Simulation summary

MACE-MPA-0 (machine-learned potential) gives IrTiO4 [#47] (+2% uniaxial strain parallel to [010]) a volume of 11.1 Å³ per atom.
rev-vdW-DF2 gives TiSiTe2 [#25] a volume of 25.0 Å³ per atom.
DFT (PBEsol) predicts that IrNb [#51] has a volume of 15.6 Å³ per atom. When IrNb (P4/mmm) is measured, the volume is 15.66 Å³/atom (diffraction).
DFT (PBE) predicts that cubic perovskite ZrBaO3 (biaxial ε∥ = +1.6%, (110) plane) has a volume of 15.4 Å³ per atom. When unstrained ZrBaO3 (Pm-3m) is measured, the volume is 14.73 Å³/atom (diffraction).
DFT (PBE) predicts that antiperovskite RhFe3N (biaxial ε∥ = -1%, (001) plane) has a volume of 11.3 Å³ per atom.
DFT (PBEsol) gives V2Ti3N5 [#166] (+2% uniaxial strain parallel to [0001]) a volume of 9.0 Å³ per atom.
DFT (PBEsol) gives TaCrAlC [P-3m1] (at 10 GPa) a volume of 12.0 Å³ per atom.
PBE+D3(BJ) predicts that SnGeSe4 [#12] (C2/m site ordering) has a volume of 23.9 Å³ per atom.
MACE-MPA-0 (machine-learned potential) predicts that Ta2ZrHfO8 [#115] has a volume of 11.1 Å³ per atom.
PET-OMat-S (machine-learned potential) predicts that HgCd5S6 [#156] has a volume of 26.3 Å³ per atom.
DFT (PBEsol) predicts that SnO2 [#194] has a volume of 28.8 Å³ per atom. When SnO2 (P42/mnm) is measured, the volume is 11.92 Å³/atom (diffraction).
MACE-MPA-0 (machine-learned potential) predicts that InSbNi2O6 [R3] (-1% biaxial strain in the (0001) plane) has a volume of 11.3 Å³ per atom.
DFT (PBE) predicts that SnGe7 [Pmm2] (+1.6% biaxial strain in the (001) plane) has a volume of 26.0 Å³ per atom.
DFT (r2SCAN) predicts that HgCsBr3 [#221] has a volume of 35.3 Å³ per atom. Measurements on HgCsBr3 (Pm-3m) find a volume of 38.42 Å³/atom (diffraction).
MACE-MPA-0 (machine-learned potential) predicts that VScB4 [#47] has a volume of 8.8 Å³ per atom.
PET-OMAD-S (machine-learned potential) predicts that AlGa3In2P6 [#8] (at 6 gigapascals) has a volume of 18.6 Å³ per atom.
SevenNet-l3i5 (machine-learned potential) gives ZnCdMg2Se4 [#123] a volume of 21.4 Å³ per atom.
PET-OMAD-S (machine-learned potential) gives CdZn3O4 [Amm2] (+0.5% biaxial strain in the (001) plane) a volume of 12.8 Å³ per atom.
GFN1-xTB (tight binding) gives Ge3Si [P-4m2] (-1% uniaxial strain along [001]) a volume of 23.6 Å³ per atom.
rigid-ion Morse (force field) predicts that ZnMgO2 [#160] has a volume of 11.9 Å³ per atom.
DFT (PBE) gives SnGeS4 [Cmmm] a volume of 22.4 Å³ per atom.
MACE-MPA-0+D3(BJ) (machine-learned potential) predicts that PtHfS4 [#10] (+1% uniaxial strain parallel to [100]) has a volume of 20.1 Å³ per atom.
PET-OMAD-S (machine-learned potential) predicts that Pd2SeTe [#187] (biaxial ε∥ = +1%, (11-20) plane) has a volume of 19.6 Å³ per atom.
MEAM (force field) gives MnFe2CoNi8 [Pmm2] (-1.2% uniaxial strain along [010]) a volume of 11.2 Å³ per atom.
PBE+U gives Ni7BiO12 [#8] a volume of 9.9 Å³ per atom.
DFT (r2SCAN) predicts that Ti [#191] has a volume of 17.0 Å³ per atom. As measured, Ti (P63/mmc) has a volume of 17.66 Å³/atom (diffraction).
DFT (PBE) predicts that GaInSc2O6 [#146] (ordering with R3 symmetry, 23% of pairs unlike) has a volume of 11.8 Å³ per atom.
CHGNet 0.3.0 (machine-learned potential) predicts that Na2S [#194] (at 4 gigapascals) has a volume of 18.5 Å³ per atom. In experiments on Na2S (Fm-3m) at ambient pressure, the volume is 23.39 Å³/atom (diffraction).
DFT (PBEsol) predicts that Ni2CoRu [#187] has a volume of 11.3 Å³ per atom.
DFT (r2SCAN) gives ZnCa2O2Cl2 [#139] (at 15 gigapascals) a volume of 14.2 Å³ per atom.
PBE+U predicts that Cs3Mn2F9 [P63/mmc] has a volume of 19.9 Å³ per atom.
r2SCAN+rVV10 predicts that Al4Se3S [P3m1] has a volume of 24.2 Å³ per atom.